Computed values

vdW-DF2 predicts that the (11-20) surface of MgSnN2 (P3m1) (5.2 Å film) has an ionization energy of 5.2 eV.

PBE+D3(BJ) gives zinc-blende SnC(110) surface (F4̄3m) (8.9 Å film, hydrogen-capped) an ionization energy of 4.5 eV.

HSE06 gives CdZnSe₂(010) surface (Cm) (4.1 Å film) an ionization energy of 6.5 eV.

RPBE predicts that the (010) surface of CuGaSeTe (Cc) (8.3 Å film) has an ionization energy of 4.8 eV.

HSE06@PBE predicts that a sheet of SnPt2S6 (C2/m) (2 layers) has an ionization energy of 6.7 eV.

GGA-PBE gives MgO(110) surface (Fm3̄m) (10.5 Å film) an ionization energy of 4.7 eV. In experiments on MgO (Fm-3m), the ionisation energy is 9.1 eV (UPS).

GGA-PBE gives AgHF₂(101̄0) surface (R3̄m) (8.9 Å film) an ionization energy of 6.4 eV.

r²SCAN gives Al₂PAs(112̄0) surface (R3m) (7.9 Å film) an ionization energy of 5.8 eV.

GGA-PBE predicts that CuPt-ordered GaAlAs₂(112̄0) surface (8.0 Å film) has an ionization energy of 5.2 eV.

PBE0@PBE predicts that InGaN₂(010) surface (Pmc2₁) (17.5 Å film) has an ionization energy of 6.3 eV.

PW91 predicts that a (112̄0) thin film of CdSiAs₂ (about 8 Å thick (on the ordered crystal's own axes), with P for the outermost As) has an ionization energy of 4.9 eV.

r²SCAN+rVV10 predicts that neutral Se_Te in a sheet of WSeTe (under +1.2% of biaxial strain in its plane, 36-atom cell) (remark: doubtful) has an ionization energy of 5.5 eV.

HSE06 predicts that the (010) surface of GaAl2PAs2 (Imm2) (12.0 Å film) has an ionization energy of 5.7 eV.

PBE+D3(BJ) predicts that an atomically thin sheet of BiSb₅Te₉ (Cm) (2 layers) has an ionization energy of 4.7 eV.

PBE0@PBE gives the (100) surface of Cd4HgTe5 (I-4) (5.1 Å film) an ionization energy of 6.2 eV.

WC predicts that chalcopyrite CuGaTe₂(110) surface (4.2 Å film) has an ionization energy of 4.9 eV.

PBEsol+D3(BJ) predicts that an atomically thin sheet of hexagonal GaTe (P6₃/mmc) (3 layers) has an ionization energy of 4.7 eV. Experimentally, GaTe (C2/m) has an ionisation energy of 4.95 eV.

GGA-PBE gives beta-ZnP₂(001) surface (P2₁/c) (3.7 Å film) an ionization energy of 5.4 eV.

LDA predicts that In₂GaAs₃(100) surface (I4̄m2) (4.2 Å film) has an ionization energy of 5.2 eV.

HSE06@PBE gives the (001) surface of HfZrO4 (P21/c) (5.3 Å film) an ionization energy of 7.9 eV.

MS2 gives zinc-blende GaAs(110) surface (F4̄3m) (4.1 Å film) an ionization energy of 5.4 eV. When it is measured, the ionisation energy is 5.5 eV (zinc blende, single crystal, (110) face, cleaved in UHV).

rVV10 gives an atomically thin sheet of BN (P6̄m2) (1 layer) an ionization energy of 5.9 eV.

PBE0@PBE gives an atomically thin sheet of α-SnSe (2 layers) an ionization energy of 4.8 eV. Measurements on SnSe (orthorhombic (GeS-type, Pnma)) find an ionisation energy of 4.92 eV ((100) face, XPS secondary cut-off).

PBEsol+D3(BJ)-ATM predicts that tetragonal AgInSe₂(110) surface (8.6 Å film) has an ionization energy of 5.6 eV.

PBE0@PBE gives a sheet of skippenite (Bi2Se2Te) (R-3m) (2 layers) an ionization energy of 6.1 eV.

GGA-PBEsol gives a (001) thin film of Ta₃N₅ (about 10 Å thick, with V for the outermost Ta) an ionization energy of 5.5 eV.

GGA-PBE gives 15R-ZnS(112̄0) surface (5.8 Å film) an ionization energy of 6.2 eV. Measurements on ZnS (phase not stated) find an ionisation energy of 7.5 eV (photothreshold).

LAK gives the (001) face of galena (PbS) (5.9 Å film) an ionization energy of 4.6 eV. Experiment gives PbS (Fm-3m) an ionisation energy of 5 eV (photoemission threshold).

r²SCAN gives Bi₂O₂Te(101) surface (I4/mmm) (7.6 Å film) an ionization energy of 4.3 eV.

LDA predicts that the (010) surface of Cd3SeTe2 (Imm2) (13.5 Å film) has an ionization energy of 5.5 eV.

GGA-PBE predicts that the (11-20) surface of NaBiSe2 (R3m) (4.9 Å film) has an ionization energy of 5.4 eV.

PBE+D3(BJ) gives an atomically thin sheet of Ag₄BrClI₂ (I4mm) (1 layer) (remark: doubtful) an ionization energy of 6.3 eV.